Simulation summary

Al<sub>3</sub>SeS (P2/m) was studied in r2SCAN, where its mass density equals 3.117 g/cm3, its average nearest-neighbor distance equals 2.496 Å, its a equals 6.132 Å, its cell length b equals 3.462 Å, its length of lattice vector c equals 9.637 Å and its cell angle beta (conventional cell) equals 90.55 degrees. Ba<sub>4</sub>SbAs (P4/mmm) was studied in r2SCAN, where its mass density equals 4.763 g/cm3, its average nearest-neighbor distance equals 3.437 Å, its a equals 5.685 Å, its length of lattice vector c equals 8.046 Å and its mean bond length between the Ba site and its 10 nearest neighbours equals 3.806 Å. Within r2SCAN, HfNbZnIn (P4mm) is found to have a mass density of 10.12 g/cm3, an average nearest-neighbor distance of 2.859 Å, an a of 2.967 Å, a length of lattice vector c of 8.412 Å and a mean bond length between the Nb site and its 12 nearest neighbours of 2.948 Å. Al<sub>4</sub>CS<sub>2</sub>O<sub>2</sub> (Cmc2<sub>1</sub>) was studied in HSE06, where its mass density equals 2.443 g/cm3, its average nearest-neighbor distance equals 1.910 Å, its a equals 6.329 Å, its cell length b equals 9.446 Å, its length of lattice vector c equals 9.827 Å and its average bond length from O to its 3 closest atoms equals 1.829 Å. Within r2SCAN, Be<sub>2</sub>Ge<sub>2</sub>PBi<sub>2</sub>As (P1) is found to have a mass density of 6.239 g/cm3, an average nearest-neighbor distance of 2.320 Å, an a of 5.684 Å, a cell length b of 5.695 Å, a length of lattice vector c of 6.933 Å and an average bond length from As to its 4 closest atoms of 2.364 Å. Within r2SCAN, Hg<sub>3</sub>ZnS<sub>3</sub>Te (Pm) is found to have a mass density of 6.977 g/cm3, an average nearest-neighbor distance of 2.486 Å, an a of 6.889 Å, a cell length b of 4.237 Å, a length of lattice vector c of 7.265 Å and a cell angle beta (conventional cell) of 90.68 degrees. lithium tin phosphide (LiSnP) (R-3m) was studied in r2SCAN, where its mass density equals 4.202 g/cm3, its average nearest-neighbor distance equals 2.608 Å, its a equals 4.087 Å, its length of lattice vector c equals 25.68 Å and its mean bond length between the P site and its 7 nearest neighbours equals 2.627 Å. CsLiSe (P4/nmm) was studied in PBEsol, where its mass density equals 4.303 g/cm3, its average nearest-neighbor distance equals 2.962 Å, its a equals 4.641 Å, its length of lattice vector c equals 7.841 Å and its mean bond length between the Cs site and its 9 nearest neighbours equals 3.578 Å. cesium rubidium potassium sulfide (Cs<sub>2</sub>RbKS<sub>2</sub>) (P-4m2) was studied in r2SCAN, where its mass density equals 3.044 g/cm3, its average nearest-neighbor distance equals 3.421 Å, its a equals 5.597 Å, its length of lattice vector c equals 7.915 Å, its average bond length from Rb to its 4 closest atoms equals 3.448 Å and its average bond length from Cs to its 4 closest atoms equals 3.428 Å. barium calcium sulfide (BaCa<sub>3</sub>S<sub>4</sub>) (Cmmm) was studied in r2SCAN, where its mass density equals 3.124 g/cm3, its average nearest-neighbor distance equals 2.893 Å, its a equals 8.360 Å, its cell length b equals 11.79 Å, its length of lattice vector c equals 4.160 Å and its average bond length from Ca to its 6 closest atoms equals 2.913 Å. scandium molybdenum tin nitride (ScMoSnN) (P-3m1) was studied in r2SCAN, where its mass density equals 7.170 g/cm3, its average nearest-neighbor distance equals 2.367 Å, its a equals 3.282 Å, its length of lattice vector c equals 13.58 Å and its mean bond length between the Mo site and its 3 nearest neighbours equals 2.125 Å. Heusler ScCu2In (Fm-3m) (+2% biaxial strain in the (001) plane) was studied in r2SCAN, where its mass density equals 7.274 g/cm3, its average nearest-neighbor distance equals 2.772 Å, its minimum first-shell distance around In equals 2.772 Å, its largest In–ligand distance in the first coordination shell equals 2.772 Å and its strain perpendicular to the (001) plane equals -2.203 %. silver cadmium indium selenide (AgCd<sub>2</sub>InSe<sub>4</sub>) (Cm) was studied in r2SCAN, where its mass density equals 5.563 g/cm3, its average nearest-neighbor distance equals 2.606 Å, its a equals 15.83 Å, its cell length b equals 4.313 Å, its length of lattice vector c equals 7.491 Å and its cell angle beta (conventional cell) equals 117.0 degrees. Experimentally, SrO (rock-salt, Fm-3m) has a density of 5.1 g/cm³. strontium oxide (SrO) (P6<sub>3</sub>/mmc) (starting from the P63/mmc structure) was studied in r2SCAN, where its mass density equals 4.210 g/cm3, its average nearest-neighbor distance equals 2.471 Å, its a equals 4.280 Å, its length of lattice vector c equals 5.153 Å and its shortest interatomic distance involving Sr equals 2.471 Å. Within r2SCAN, ZrCrN (P4/nmm) is found to have a mass density of 7.166 g/cm3, an average nearest-neighbor distance of 2.114 Å, an a of 3.144 Å, a length of lattice vector c of 7.374 Å and an average distance from the Cr site to its first coordination shell of 2.056 Å. InBi<sub>2</sub>AsTa<sub>4</sub>O<sub>16</sub> (P1) was studied in r2SCAN, where its mass density equals 8.463 g/cm3, its average nearest-neighbor distance equals 1.944 Å, its a equals 5.397 Å, its cell length b equals 7.631 Å, its length of lattice vector c equals 7.704 Å and its average bond length from In to its 6 closest atoms equals 2.206 Å. barium platinum phosphide (BaPt<sub>3</sub>P) (P4mm) was studied in PBEsol, where its mass density equals 13.28 g/cm3, its average nearest-neighbor distance equals 2.489 Å, its a equals 4.177 Å, its length of lattice vector c equals 5.400 Å and its mean bond length between the Ba site and its 16 nearest neighbours equals 3.304 Å. TaNi2Ag (P4/mmm) was studied in r2SCAN, where its mass density equals 11.92 g/cm3, its average nearest-neighbor distance equals 2.605 Å, its a equals 3.075 Å, its length of lattice vector c equals 5.985 Å and its mean bond length between the Ta site and its 12 nearest neighbours equals 2.723 Å. Within r2SCAN, the Sr-In-Sn compound SrInSn (P6<sub>3</sub>mc) is found to have a mass density of 5.832 g/cm3, an average nearest-neighbor distance of 3.200 Å, an a of 5.258 Å, a length of lattice vector c of 7.638 Å and a mean bond length between the In site and its 10 nearest neighbours of 3.412 Å. scandium indium nitride (ScIn<sub>3</sub>N<sub>4</sub>) (P-43m) was studied in r2SCAN, where its mass density equals 6.044 g/cm3, its average nearest-neighbor distance equals 2.125 Å, its a equals 4.965 Å, its average bond length from In to its 4 closest atoms equals 2.167 Å and its average bond length from Sc to its 4 closest atoms equals 2.101 Å. the La-In compound La<sub>7</sub>In (Fm-3m) (+4.5% strain applied along the [110] axis) was studied in PBEsol, where its mass density equals 6.984 g/cm3, its average nearest-neighbor distance equals 3.545 Å, its minimum first-shell distance around La equals 3.545 Å, its largest La–ligand distance in the first coordination shell equals 3.710 Å and its average Poisson strain equals -1.114 %. Within r2SCAN, Ca<sub>4</sub>NPSe (Cmcm) is found to have a mass density of 2.964 g/cm3, an average nearest-neighbor distance of 2.526 Å, an a of 6.533 Å, a cell length b of 14.91 Å, a length of lattice vector c of 6.539 Å and an average bond length from Se to its 9 closest atoms of 3.180 Å. Within PBEsol, the Pt-Zn-Li-Au compound Pt<sub>4</sub>Zn<sub>6</sub>LiAu (I4/mmm) is found to have a mass density of 13.51 g/cm3, an average nearest-neighbor distance of 2.638 Å, an a of 4.007 Å, a length of lattice vector c of 21.09 Å and a mean bond length between the Zn site and its 12 nearest neighbours of 2.721 Å. Within r2SCAN, Pd<sub>3</sub>GeSi<sub>2</sub> (P4/mmm) is found to have a mass density of 8.362 g/cm3, an average nearest-neighbor distance of 2.601 Å, an a of 2.970 Å, a length of lattice vector c of 10.09 Å and an average distance from the Pd site to its first coordination shell of 2.856 Å. Within r2SCAN, Sr2LaFeRu2O9 (P-3m1) is found to have a mass density of 6.512 g/cm3, an average nearest-neighbor distance of 2.120 Å, an a of 5.568 Å, a length of lattice vector c of 6.802 Å, an average bond length from Fe to its 6 closest atoms of 1.979 Å and an average bond length from Ru to its 6 closest atoms of 1.961 Å. Measurements on LaIrP (I41md) find a = 4.149, c = 14.278 Å (X-ray diffraction). Within r2SCAN, lanthanum iridium phosphide (LaIrP) (I4<sub>1</sub>md) is found to have a mass density of 9.710 g/cm3, an average nearest-neighbor distance of 2.631 Å, an a of 4.162 Å, a length of lattice vector c of 14.29 Å and a mean bond length between the Ir site and its 3 nearest neighbours of 2.393 Å. Within HSE06, Cs<sub>2</sub>KRbAu<sub>4</sub>Se<sub>4</sub> (Imm2) is found to have a mass density of 5.715 g/cm3, an average nearest-neighbor distance of 2.799 Å, an a of 7.064 Å, a cell length b of 14.06 Å, a length of lattice vector c of 8.743 Å and an average bond length from Rb to its 13 closest atoms of 3.918 Å. strontium selenide (SrSe<sub>3</sub>) (P-42<sub>1</sub>m) was studied in HSE06, where its mass density equals 5.149 g/cm3, its average nearest-neighbor distance equals 2.593 Å, its a equals 7.180 Å, its length of lattice vector c equals 4.060 Å and its average distance from the Se site to its first coordination shell equals 2.369 Å. Experiment gives YSe (Fm-3m) a = 5.75 Å (diffraction). rock-salt YSe (Fm-3m) was studied in PBEsol, where its mass density equals 6.053 g/cm3, its average nearest-neighbor distance equals 2.845 Å, its a equals 5.690 Å and its mean bond length between the Y site and its 6 nearest neighbours equals 2.845 Å. Within r2SCAN, the Pt-Rh compound PtRh<sub>2</sub> (I4/mmm) is found to have a mass density of 15.58 g/cm3, an average nearest-neighbor distance of 2.672 Å, an a of 2.718 Å, a length of lattice vector c of 11.57 Å and a mean bond length between the Rh site and its 12 nearest neighbours of 2.709 Å. barium tantalum sulfide (BaTa<sub>2</sub>S<sub>6</sub>) (P-31m) was studied in HSE06, where its mass density equals 4.805 g/cm3, its average nearest-neighbor distance equals 2.520 Å, its a equals 6.399 Å, its length of lattice vector c equals 6.740 Å and its mean bond length between the S site and its 2 nearest neighbours equals 2.435 Å. Within HSE06, calcium zinc selenide (CaZn<sub>3</sub>Se<sub>4</sub>) (R3m) is found to have a mass density of 4.442 g/cm3, an average nearest-neighbor distance of 2.502 Å, an a of 4.134 Å, a length of lattice vector c of 41.83 Å and a mean bond length between the Ca site and its 4 nearest neighbours of 2.764 Å.